Calculated properties

Experimentally, UN (Fm-3m) has an ordered moment of 0.75 μB (NaCl type, for U, extrapolated to 0 K, neutron diffraction).
Task: estimate the r2SCAN result for rock-salt uranium(III) nitride.
Answer: spin moment of uranium 1.53 μB

In experiments on CeFe4P12 (Im-3), the band gap is 0.13 eV (filled skutterudite, single crystal, fit to activated behaviour).
Q: What does r2SCAN0 give for filled skutterudite CeFe₄P₁₂ (on the r2SCAN structure)?
A: The calculated E_g^dir is 2.35 eV.

Experiment gives CeC2 (I4/mmm) an ordered moment of 1.74 μB (for Ce, 5 K, neutron powder diffraction).
Task: estimate the rVV10 result for tetragonal cerium dicarbide.
Answer: spin moment of cerium 0.00 μB

Experiment gives LaCuO2 (R-3m) a highest zone-centre phonon of 652 cm⁻¹ (3-layer polytype, powder, Raman).
Q: What does MS2 give for delafossite LaCuO₂ (remark: without LO-TO splitting)?
A: The highest Γ-point phonon frequency is 649 cm-1.

When BiSBr (Pnma) is measured, the band gap is 1.88 eV (SbSI type).
Task: estimate the G0W0@HSE06 result for demicheleite-(Br) (BiSBr) [Pnma] (on the r2SCAN+rVV10 structure).
Answer: calculated band-gap energy 3.02 eV

Experiment gives BaB6 (Pm-3m) a Young's modulus of 385.4 GPa (293 K).
Task: estimate the SCAN result for BaB₆ (barium boride) [Pm3̄m].
Answer: isotropic shear modulus 141 GPa, effective isotropic Young modulus Y 325 GPa, isotropic Poisson's ratio 0.148, elastic stiffness c11 406 GPa, elastic stiffness c12 27.6 GPa and elastic stiffness c13 27.6 GPa

Experimentally, BaFe12O19 (P63/mmc) has a saturation moment per atom of 0.625 μB (M-type hexaferrite, low temperature).
Task: estimate the PBE+U result for BaFe₁₂O₁₉ (BaM) [P6₃/mmc].
Answer: net magnetization 0.62 μB per atom

In the lab, CuGaSe2 (I-42d) shows a formation enthalpy of -316.6 kJ/mol.
Task: estimate the rev-vdW-DF2 result for chalcopyrite CGSe.
Answer: ΔE_f -0.46 eV/atom

As measured, NdScO3 (Pnma) has a band gap of 5.52 eV (film, ellipsometry).
Q: What does CAM-B3LYP give for orthorhombic perovskite neodymium scandium oxide (on the r2SCAN structure) (remark: 4f levels left out)?
A: The calculated band-gap energy is 9.37 eV.

Task: estimate the HSEsol result for Pd₂MnSn [Fm3̄m].
Answer: ΔE_f -0.75 eV/atom

Task: estimate the r2SCAN0 result for Heusler Ni₂TiIn.
Answer: V/N 13.7 Å³/atom

Q: What does PBEsol give for BaYb2CuO5 [Pnma]?
A: The ΔE_f is -2.47 eV/atom.

Task: estimate the optB86b-vdW result for B2 cobalt monoaluminide [Pm3̄m].
Answer: net magnetization 0.00 μB per atom

Measurements on CrP4 (C2/c) find a = 5.192, b = 10.761, c = 5.77 Å (powder X-ray diffraction, on the paper's own axes).
Task: estimate the OFR2 result for CrP₄ (chromium tetraphosphide) [C2/c].
Answer: lattice constant a 5.181 angstrom, cell parameter along the b axis 10.706 angstrom, c-axis length 5.706 angstrom and β 110.52 °

Task: estimate the r2SCAN+rVV10 result for kagome Fe₃Sn₂.
Answer: V/N 16.1 Å³/atom

Q: What does HSEsol give for monazite samarium(III) phosphate (remark: 4f levels left out)?
A: The calculated band-gap energy is 7.62 eV.

Q: What does rVV10 give for Sc3CrO6 [R-3]?
A: The net magnetization is 0.30 μB per atom.

Experimentally, Rh2O3 (III, Pbca) has a band gap of 1.2 eV.
Q: What does BEEF-vdW give for Rh2O3 [R-3c]?
A: The calculated E_g^dir is 0.84 eV.

Experimentally, VAu2 (Cmcm) has a volume of 15.93 Å³/atom (diffraction).
Q: What does HSE06 give for VAu2 [Cmcm]?
A: The V/N is 17.0 Å³/atom.

As measured, BP (F-43m) has a smallest direct gap of 4.25 eV (film, photo- and electroreflectance).
Task: estimate the G0W0@r2SCAN result for cubic boron monophosphide (on the r2SCAN structure).
Answer: calculated E_g^dir 4.52 eV

Experiment gives ZnSe (F-43m) a refractive index of 2.4 (at 2500 nm).
Q: What does PBEsol give for zinc-blende ZnSe [F-43m] (remark: of the electrons alone, at long wavelengths)?
A: The RI is 2.73 and the birefringence is 0.000.

Measurements on Na2B4O7 (P-1) find a volume of 11.34 Å³/atom (298 K, diffraction).
Task: estimate the r2SCAN+D3 result for alpha-anhydrous sodium tetraborate.
Answer: V/N 11.0 Å³/atom

As measured, CsCu2I3 (Cmcm) has a = 10.548, b = 13.172, c = 6.097 Å (diffraction, on the paper's own axes).
Task: estimate the PBE+D3 result for CsCu2I3 [Cmcm].
Answer: lattice constant a 10.157 angstrom, cell parameter along the b axis 13.039 angstrom and c-axis length 6.100 angstrom

Measurements on HfPt (Cmcm) find a formation enthalpy of -226 kJ/mol (experimental value quoted from Gachon et al.).
Task: estimate the HSE06 result for CrB-type HfPt.
Answer: ΔE_f -1.28 eV/atom

Task: estimate the HSE06+D3 result for NdVO₄ (neodymium orthovanadate) [I4₁/amd].
Answer: highest zone-center phonon frequency with LO-TO splitting 993 cm-1

Experiment gives AuSn4 (phase not stated) a formation enthalpy of -9.25 kcal/mol (298.15 K).
Q: What does PBE give for eta-AuSn₄ [Ccce]?
A: The ΔE_f is -0.07 eV/atom.

Task: estimate the LDA result for Bi4Ge3O12 [I-43d].
Answer: ΔE_f -1.75 eV/atom

As measured, BaTm2ZnO5 (Pnma) has a = 12.258, b = 5.684, c = 7.01 Å (diffraction, on the paper's own axes).
Task: estimate the BLYP result for BaTm₂ZnO₅ [Pnma].
Answer: lattice constant a 12.413 angstrom, cell parameter along the b axis 5.751 angstrom and c-axis length 7.152 angstrom

As measured, SiC (F-43m) has a static permittivity of 9.7 (3C, 298 K).
Task: estimate the PBE+D3 result for 3C-carborundum.
Answer: static k value 10.3

Q: What does r2SCAN0 give for BaLa₂In₂Se₇ [Pbam] (on the r2SCAN+rVV10 structure)?
A: The calculated E_g^dir is 2.44 eV.

Experiment gives Sr2InNbO6 (P21/c) a volume of 13.36 Å³/atom (diffraction).
Q: What does RPBE give for Sr₂InNbO₆ [P2₁/c]?
A: The V/N is 14.2 Å³/atom.

Measurements on BaZrO3 (Pm-3m) find a = 4.182 Å (cubic perovskite).
Task: estimate the HSE06+D3 result for cubic barium zirconium oxide [Pm3̄m].
Answer: lattice constant a 4.160 angstrom